Computed values

DFT (LDA) gives Sc3InS6 (space group #146) (remark: doubtful: it includes the strain energy of another functional's geometry) an E_form of -1.69 eV per atom.

AM05 predicts that PdPtSi (space group P4/nmm) (remark: doubtful: it includes the strain energy of another functional's geometry) has an E_form of -0.70 eV per atom.

rSCAN predicts that TiNbMoRu4Ag (space group #99) (superlattice with a 2 + 2 repeat) (remark: doubtful: it includes the strain energy of another functional's geometry) has an E_form of -0.14 eV per atom.

DFT-PBEsol predicts that SmInTe2 (space group #166) has an E_form of -0.89 eV per atom.

RPA@PBEsol predicts that L21 MnCo2Ge (remark: doubtful: it includes the strain energy of another functional's geometry) has an E_form of -0.24 eV per atom. Experimentally, MnCo2Ge (Fm-3m) has a formation enthalpy of -127 kJ/mol (give or take 0.031, at 298 K, by direct synthesis calorimetry).

DFT-HSE06 gives CaCdGa3 (space group I-4m2) (remark: doubtful: it includes the strain energy of another functional's geometry) an E_form of -0.35 eV per atom.

DFT-PBEsol gives MnNi5 (space group #38) an E_form of 0.01 eV per atom.

DFT (LDA) predicts that La2FeRuGe2 (space group P-4m2) (1 + 1 superlattice) (remark: doubtful: it includes the strain energy of another functional's geometry) has an E_form of -0.60 eV per atom.

OFR2 predicts that Pt2Al3 (space group #164) (remark: doubtful: it includes the strain energy of another functional's geometry) has an E_form of -1.02 eV per atom. In experiments on it, the formation enthalpy is -475 kJ/mol (quoted from the de Boer and Pretorius compilations).

DFT-HSE06 gives KNaIn2As2 (space group #8) (superlattice with a 1 + 1 repeat) an E_form of -0.46 eV per atom.

WC predicts that Co2Cu (space group #139) has an E_form of 0.12 eV per atom.

rVV10 predicts that hexagonal niobium diboride (remark: doubtful: it includes the strain energy of another functional's geometry) has an E_form of -0.65 eV per atom. Experimentally, NbB2 (P6/mmm) has a formation enthalpy of -0.853 eV/atom (298 K).